[r2SCAN meta-GGA] SrAlGaTe4 (I222, No. 23): atomic volume = 34 A^3/atom
[r2SCAN meta-GGA] CaCdAl8O14 (C2, No. 5): wavenumber of the lowest-lying optical phonon at the Brillouin zone centre (negative if imaginary) = 102.1 1/cm, mean electronic dielectric constant ε∞ = 2.777, direction-averaged n(0) = 1.666
[DFT (PBEsol)] Li2AgInCl6 (R3) (remark: without LO-TO splitting): highest Γ-point phonon frequency = 277 1/cm
[N12] B2Al4P5As (P3m1): wavenumber of the lowest-lying optical phonon at the Brillouin zone centre (negative if imaginary) = 60.35 1/cm
[r2SCAN meta-GGA] MgZn2O3 (I-4m2, No. 119), pressure: 2 GPa: unit-cell parameter a = 3.223 Å, cell parameter along the c axis = 13.49 Å, calculated density = 4.814 g cm⁻³, mean distance to the closest neighbouring atom = 1.961 Å, smallest first-neighbour distance of zinc = 1.970 Å, d_max from Zn to its first coordination shell = 1.973 Å
[M11] Cs2PbZn2Te4 (C2/m, No. 12): theoretical Eg (direct) = 6.224 eV
[DFT-LDA] AgInCl4 (I-4): Hill-averaged shear modulus GH = 3.73 GPa, E_VRH = 10.47 GPa, elastic stiffness coefficient c11 = 22.23 GPa, elastic stiffness coefficient c12 = 17.30 GPa, elastic stiffness coefficient c13 = 16.09 GPa
[DFT-LDA] Ti3ZnC (P6_3/mmc, No. 194): density of states within about 0.2 eV of the Fermi energy = 0.757 states/eV per atom
[DFT (PBEsol)] OsBi2 (Pnnm, No. 58): atomic volume = 24 A^3/atom
[r2SCAN+D3(BJ)] TaWSe3S (Pm, No. 6): density of states within about 0.2 eV of the Fermi energy = 0.461 states/eV per atom
[HSE06 hybrid DFT] CsRbH2S2 (Pm), +1.5% biaxial strain in the (100) plane: theoretical Eg (direct) = 4.101 eV
[r2SCAN+D3(BJ)] Sr4Ti3O10 (I4/mmm, No. 139), (001) plane strained biaxially by +0.5%: mean electronic dielectric constant ε∞ = 5.090, direction-averaged n(0) = 2.256, refractive index difference ne − no = -0.032; vs expt.: unstrained Sr4Ti3O10 (I4/mmm): electronic permittivity = 4.7 (powder, infrared reflectivity fit)